Calculated properties

Compound	Space group	Case	Theory	Remark	Result	experiment
Mg2SnSiO6	R3	+1.5% biaxial strain in the (0001) plane	GGA-PBE	-	static k value 11.9	-
NaAgNb₂O₆	R3	P = 2 GPa	GGA-PBEsol	-	atomic volume 11.8 A^3/atom	-
AgPd2AuIn2	P3m1	-0.8% biaxial strain in the (11-20) plane	PET-OMAD-S (machine-learned potential)	-	atomic volume 16.9 A^3/atom	-
ZnO	F4̄3m	+1.5% [111] uniaxial strain	PET-OMat-S (machine-learned potential)	without LO-TO splitting	highest-frequency Γ mode without LO–TO splitting 357 1/cm	ZnO (P63mc): highest zone-centre phonon = 552 cm⁻¹ (the silent B1 mode, at 10 K, by inelastic neutron scattering, on a single crystal)
RbCr₈O₁₆	P1̄	-	PBE+U	-	lattice constant a 5.966 Å; lattice parameter b 7.226 Å; lattice parameter c 7.228 Å	-
InAl₂PAs₂	Imm2	biaxially strained by -2.4% in the (010) plane	GGA-PBE	-	atomic volume 23.6 A^3/atom	-
HfZr₂TiSi₈	Amm2	-	PBEsol+SOC	doubtful: it includes the strain energy of another functional's geometry	E_f -0.70 eV per atom	-
hexagonal WO3	P6/mmm	-	GGA-PBEsol	-	Hill shear modulus 116.3 GPa; Young's modulus (Voigt–Reuss–Hill average) 288.6 GPa; second-order elastic constant C11 388.5 GPa; second-order elastic constant C12 91.51 GPa; second-order elastic constant C13 32.36 GPa	-
zinc-blende ZnS	F-43m	-0.8% uniaxial strain along [001]	SCAN	-	directional harmonic mean hole mass ⟨1/mh*⟩⁻¹ 0.392 m_0	unstrained ZnS (zincblende, F-43m): hole mass = 0.59 m_e (300 K)
PtNiSTe	R3m	-	rev-vdW-DF2	-	E_f -0.16 eV per atom	-
Li6SnWS8	P-42m	-	GGA-PBEsol	-	atomic volume 27.3 A^3/atom	-
V₂NbMoO₈	Cmmm	-0.8% [001] uniaxial strain	GGA-PBEsol	-	first-shell V bond distance (max.) 1.951 Å; mean ε_trans 0.212 %	-